Computed values

CoGe (space group Pm-3m, No. 221) by PBEsol → E<sub>form</sub> -0.11 eV per atom
alpha-AlF<sub>3</sub> (space group R-3c, No. 167) by PBEsol → mean atomic volume 11.2 Å^3/atom [measured: volume = 10.90 Å³/atom (diffraction)]
KLaHf<sub>2</sub>O<sub>6</sub> (space group P4/mmm, No. 123) by HSEsol → computed smallest valence-to-conduction band gap at the same k-point 5.130 eV
Ga4Te2SeS (space group P3m1), -2.4% uniaxial strain along [11-20] by PBE+D3(BJ) (remark: doubtful: the gap is so narrow that the bands may be crossed or inverted) → computed smallest valence-to-conduction band gap at the same k-point 0.028 eV
cubic BaTiO3 (space group Pm-3m), -1% uniaxial strain along [111] by r2SCAN → mean atomic volume 12.8 Å^3/atom [measured: unstrained BaTiO3 (Pm-3m): volume = 12.87 Å³/atom (diffraction)]
CuO (space group P42/mnm) by LDA → mass density 5.875 g cm⁻³, average nearest-neighbor distance ⟨d<sub>NN</sub>⟩ 1.877 Å, a 5.528 Å, lattice parameter c 2.943 Å, average nearest-neighbor distance at the 4-coordinate Cu site 1.909 Å [measured: CuO (C2/c): density = 6.45 g/cm³ (298 K)]
half-Heusler HfPtGe (space group F-43m) by PET-OMat-S+D3(BJ) (machine-learned potential) → mean atomic volume 19.1 Å^3/atom
rutile WO<sub>2</sub> by LDA → DOS within ~0.2 eV of E<sub>F</sub> 0.261 states/eV per atom